KMo3S3 (P63/m); a Pourbaix diagram (r²SCAN, with tabulated energies of ions and oxides); mole fraction of constituent elements other than O and H leached or evolved as gas at 0 V, pH 0 36 %; Pilling–Bedworth ratio for the O-containing solids formed at pH 0 and 0 V 0.0; ΔG_pbx (pH 0, 0 V) 0.49 eV per atom
brownmillerite-type Ca2Al2O5; HSE06; calculated min. direct gap 5.30 eV
MnGeN2 (I-42d); r²SCAN; V/N 11.7 Å³/atom
LiCa2AuO4 (P4/mmm); r²SCAN; magnetic moment 0.00 μB per atom
CsVBr3 (P63/mmc); PBE; V/N 33.2 Å³/atom [measured: volume = 31.36 Å³/atom (diffraction)]
CaEu3MgTe5 (R3m); r²SCAN; V/N 33.0 Å³/atom
rhombohedral GdOF; HSE06; largest atom-resolved magnetic moment 6.88 Bohr magnetons; saturation magnetisation μ_0M_s 0.00 T; energy gain of the FM state over the most stable alternative spin configuration -2 meV per magnetic atom
RbFeF3 (Cmmm); r²SCAN+U; density 4.54 g cm⁻³; energy relative to the most stable decomposition products 6 meV/atom